Calculated properties

SnGe3O8 (space group C2, monoclinic), Ga_Ge (site 2 of 2), 1 in every 6 substituted | HSE06 | computed widest band gap in the vicinity of the Fermi level 3.667 eV | computed HOMO-LUMO gap 0.426 eV | net spin magnetic moment per cell 1 Bohr magnetons | maximum local spin moment 0.268 Bohr magnetons
TiVO4, (010) film, about 8 Å thick ({100} on the underlying tetragonal axes), with S for the outermost O | PBEsol | maximum local spin moment 0.859 Bohr magnetons
Cu2Al, film, in (001) orientation,, approximately 11 Å thick | HISS | work function φ 4.43 eV
Cs2Ti2TeSe3 (space group P1, triclinic) | PBEsol | modulus of rigidity (Hill average) 6.39 GPa | VRH-averaged elastic modulus E 16.68 GPa | maximum phonon frequency at Γ (simulation cell) 353.2 cm^-1 | maximum local spin moment 0.805 Bohr magnetons | ΔE_mix vs. C2/c CsTiTe2 and C2/c CsTiSe2 2.441 meV/atom | Poisson's ratio from the Hill-averaged bulk and shear moduli 0.305
FrNaH2 (space group P4/nmm), neutral H interstitial, 32-atom cell, from the pure elements | AM05 (remark: doubtful: it includes the strain energy of another functional's geometry) | formation energy E_f 2.16 eV
M-gadolinium tantalate, Ir_Ta, 1 in every 4 substituted | DD-RSH-CAM (remark: doubtful) | computed widest band gap in the vicinity of the Fermi level 2.643 eV | computed HOMO-LUMO gap 2.643 eV | net spin magnetic moment per cell 26 Bohr magnetons | maximum local spin moment 6.926 Bohr magnetons
RuPdGa2 (space group Fm-3m, cubic), neutral Ga_Ru, 32-atom supercell, elemental reference states | HSE06 (remark: doubtful: it includes the strain energy of another functional's geometry) | formation energy E_f 1.92 eV
Li3LaAt6 (space group C2) | LC-ωPBE | computed widest band gap in the vicinity of the Fermi level 8.555 eV | computed HOMO-LUMO gap 8.555 eV
Nb4Pt (space group C2/m), (100) surface, 19.9 Å film | PBEsol | average DOS within approximately ±0.2 eV of the Fermi level 0.972 states/eV per atom
V2CuNi (space group C2/m) | N12 (remark: doubtful: it includes the strain energy of another functional's geometry) | formation energy from the elements 0.04 eV/atom
Ga4AlN4P (space group Imm2, orthorhombic), neutral Al_P, 50-atom supercell | r2SCAN | average DOS within approximately ±0.4 eV of the Fermi level 0.080 states/eV per atom
Sc3RuCoAlGa3 (space group P-6) | PBEsol | average volume per atom 16.1 A^3/atom
Ag2GeS3 (space group Cm, monoclinic) | HSE06 | computed widest band gap in the vicinity of the Fermi level 1.640 eV | computed HOMO-LUMO gap 1.640 eV [expt.: Ag2GeS3 (Cmc21): band gap = 1.98 eV (optical absorption edge)]
gamma-Nb4N3 (space group I4/mmm, tetragonal), Se_N (site 1 of 2), 1 in every 15 substituted | LDA (remark: doubtful: it includes the strain energy of another functional's geometry) | energy of substitution 5.32 eV
MnAl6 (space group Cmcm, orthorhombic), Cu_Mn, 1 in every 4 substituted | r2SCAN | average DOS within approximately ±0.4 eV of the Fermi level 0.326 states/eV per atom
CoFePdNi (space group P2/m, monoclinic) | PBEsol | average volume per atom 11.9 A^3/atom
Nb3Ru5B2 (space group P4/mbm, tetragonal), neutral V_Ru (4-fold site), 40-atom supercell, elemental reference states | PBEsol | formation energy E_f 2.86 eV
CaMnSb2 (space group P4/nmm, tetragonal), neutral V_Sb (8-fold site), 32-atom supercell | r2SCAN (remark: not the ground state) | mean radial displacement of the defect's first coordination shell (positive outward) -0.038 Å | greatest distance moved by any host atom 0.090 Å
SnGeSi4N8 (space group I-4, tetragonal), neutral Si_i, 56-atom supercell, elemental reference states | revTPSS (remark: doubtful: it includes the strain energy of another functional's geometry) | formation energy E_f 5.32 eV
HfSnS2Se2 (space group P3m1) | r2SCAN+D3(BJ) | lattice parameter a 3.722 Å | unit cell dimension c 24.30 Å
Hf3Ta2Se10 (space group C2/m, monoclinic), two-dimensional (2D) nanosheet, 2L | rVV10 | cleavage energy Ecl 0.45 J/m^2
Ag2Co6CuIrAl6 (space group I4mm, tetragonal) | SevenNet-l3i5 (machine-learned potential) (remark: doubtful: it relaxed to a cell whose proportions differ from the given one's by over 8%) | average volume per atom 13.6 A^3/atom
TaTi3C4 (space group Cmmm, orthorhombic), neutral C_i, 32-atom supercell | r2SCAN (remark: doubtful: the result may have an error that comes from the set-up or the analysis) | greatest distance moved by any host atom 1.586 Å
Ca2Ni3ZnSi4 (space group P-4m2, tetragonal), neutral V_Si (site 3 of 3), 30-atom supercell | r2SCAN | average DOS within approximately ±0.4 eV of the Fermi level 0.454 states/eV per atom
Ca4MnCoTa2O12 (space group P-1, triclinic) | r2SCAN | average DOS within approximately ±0.4 eV of the Fermi level 0.167 states/eV per atom | spin polarization near the Fermi level -45.19 % | maximum local spin moment 2.976 Bohr magnetons
Hg3ZnS2Se2 (space group Pmm2, orthorhombic), I_S (next to 4 Hg), 1 in every 8 substituted | r2SCAN (remark: doubtful) | energy of substitution 0.28 eV
Ca2MgO3 (space group P-3m1), Cu substituting for Mg, 1 in 4 | DD-RSH-CAM | computed HOMO-LUMO gap 7.163 eV | net spin magnetic moment per cell 1 Bohr magnetons | maximum local spin moment 0.921 Bohr magnetons
PdAu4Ag4 (space group I4/mmm, tetragonal) | optPBE-vdW (remark: doubtful: it includes the strain energy of another functional's geometry) | formation energy from the elements -0.07 eV/atom
KIBr6 (space group P-1), neutral O interstitial, 24-atom cell, from the pure elements | r2SCAN | formation energy E_f 0.51 eV
CaLaCuTe3(010) slab (space group P21/m, monoclinic), 4.3 Å thick | PBEsol | electron affinity (EA) 3.42 eV
Sr3CaS4 (space group Cmmm, orthorhombic), P_S (next to 1 Ca and 5 Sr), 1 in every 16 substituted | r2SCAN | net spin magnetic moment per cell 1 Bohr magnetons
3R-cuprous aluminate, Ag_Al, 1 in every 16 substituted | r2SCAN | computed widest band gap in the vicinity of the Fermi level 1.910 eV | computed HOMO-LUMO gap 0.129 eV